{"formula": "TiCrC2", "sg": "P63/mmc", "xc": "DFT (PBEsol)", "calculated electronic band gap [eV]": 0.00}
{"formula": "MgTe4Zn3", "sg": "I-42m", "xc": "HSE06 hybrid DFT", "calculated electronic band gap [eV]": 2.45, "measured": "MgTe4Zn3 (alloy, F-43m): band gap = 2.4 eV (UV-vis-NIR transmittance)"}
{"formula": "BaCaMoO6Sr", "sg": "F-43m", "xc": "HSE06 hybrid DFT", "calculated electronic band gap [eV]": 3.44}
{"formula": "chalcopyrite LISe", "sg": "I-42d", "xc": "HSE06 hybrid DFT", "calculated electronic band gap [eV]": 2.58, "measured": "LiInSe2 (orthorhombic, Pna21): band gap = 2.86 eV (direct)"}
{"formula": "Co2MnGe", "sg": "Pmn21", "xc": "r2SCAN meta-GGA", "calculated electronic band gap [eV]": 0.00, "measured": "Co2MnGe (L21 Heusler, Fm-3m): band gap = 0 eV (metallic, no gap)"}
{"formula": "B3Ba5BrO9", "sg": "C222_1", "xc": "PBE0", "calculated electronic band gap [eV]": 6.15}
{"formula": "MgO5V2", "sg": "Cmcm", "xc": "HSE06 hybrid DFT", "calculated electronic band gap [eV]": 3.84}
{"formula": "Sm3Rh2Ge3", "sg": "Cmcm", "xc": "HSE06 hybrid DFT", "remark": "4f levels left out", "calculated electronic band gap [eV]": 0.00}
{"formula": "GaPSZn", "sg": "R3m", "xc": "HSE06 hybrid DFT", "calculated electronic band gap [eV]": 2.78}
{"formula": "Ni4Ga3Al", "sg": "Cm", "case": "no spin", "xc": "r2SCAN meta-GGA", "calculated electronic band gap [eV]": 0.00}
{"formula": "H10La4Sr", "sg": "R-3m", "xc": "r2SCAN meta-GGA", "calculated electronic band gap [eV]": 0.00}
{"formula": "Mo2SeTe3", "sg": "P3m1", "xc": "HSE06 hybrid DFT", "calculated electronic band gap [eV]": 0.99}